Simulation summary

Calculations on ordered Sc0.8In0.2N (Immm) with PBEsol (remark: doubtful) yield an average high-frequency dielectric constant of 10.46 and a directionally averaged long-wavelength refractive index of 3.234.
Calculations on ordered AlAs0.75P0.25 (P-43m) with PBEsol (remark: doubtful) yield an average high-frequency dielectric constant of 9.255 and a directionally averaged long-wavelength refractive index of 3.042.
With PBEsol, we obtain for CdPb2Cl6 (P-31m) (remark: doubtful) an average high-frequency dielectric constant of 4.428 and a directionally averaged long-wavelength refractive index of 2.104.
Experimentally, KZnF3 (Pm-3m) has an electronic permittivity of 2.17 (single crystal, infrared reflectivity at room temperature) and a refractive index of 1.53 (at 589 nm). With LDA, we obtain for cubic perovskite KZnF3 (Pm-3m) an average high-frequency dielectric constant of 2.419, a directionally averaged long-wavelength refractive index of 1.555 and a Δn (n_e − n_o) of 0.000.
With r2SCAN, we obtain for CaMg2AsN (C2/m) (remark: doubtful) an average high-frequency dielectric constant of 6.192 and a directionally averaged long-wavelength refractive index of 2.488.
Calculations on ScYO3 (R3c) with LDA yield an average high-frequency dielectric constant of 4.597, a directionally averaged long-wavelength refractive index of 2.144 and a Δn (n_e − n_o) of -0.070.
Calculations on Mg2CdS3 (Cmc21) with PBEsol yield an average high-frequency dielectric constant of 4.665 and a directionally averaged long-wavelength refractive index of 2.160.
Calculations on NaSrP (P-62m) with PBEsol (remark: doubtful) yield an average high-frequency dielectric constant of 7.953 and a directionally averaged long-wavelength refractive index of 2.820.